Simulation summary

Q: What does HSE06+D3(BJ) give for trigonal Hf3SSe2Te3 in P3m1, no. 156 (under biaxial strain of -4.5% in the (0001) plane, other dimensions fixed)?
A: The computed band gap is 0.0 eV.

In the lab, MgGeN2 (Pna21) shows a band gap of 4.28 eV (film, optical transmittance).
Task: estimate the DFT-LDA result for tetragonal magnesium germanium nitride (MgGeN2) in I-42d, no. 122.
Answer: computed direct band gap 2.675 eV

Q: What does PBE0 give for tetragonal Hg2CdMgS4 in I-42m, no. 121?
A: The computed band gap is 2.3 eV.

Q: What does HSE12s give for monoclinic MoTl2O2S2 in C2/c, no. 15?
A: The computed direct band gap is 3.020 eV, the direction-averaged hole mass mh (harmonic mean) is 0.938 mₑ, the shear modulus (VRH average) is 3.45 GPa, the polycrystalline Young's modulus (Hill) is 9.28 GPa, the isotropic Poisson ratio (VRH) is 0.346 and the polycrystalline longitudinal elastic wave velocity vl is 1.629 km s⁻¹.

Q: What does DFT (PBEsol) give for tetragonal RuNi2Co in I4/mmm, no. 139?
A: The V/N is 11 Å^3/atom.

Task: estimate the r2SCAN meta-GGA result for tetragonal NiPt2Ti in P4/mmm, no. 123 (lattice fixed to that of ZrPt2Ni).
Answer: lowest optical-branch frequency at the BZ center (negative for an imaginary mode) 57.88 cm⁻¹

Task: estimate the rev-vdW-DF2 result for cubic potassium hexafluoroplatinate(IV) (K2PtF6) in Fm-3m, no. 225.
Answer: computed band gap 2.7 eV

Task: estimate the r2SCAN meta-GGA result for cubic rubidium hexafluorotantalate (RbTaF6) in Fm-3m, no. 225 (uniaxial [111] strain of +1%).
Answer: V/N 26 Å^3/atom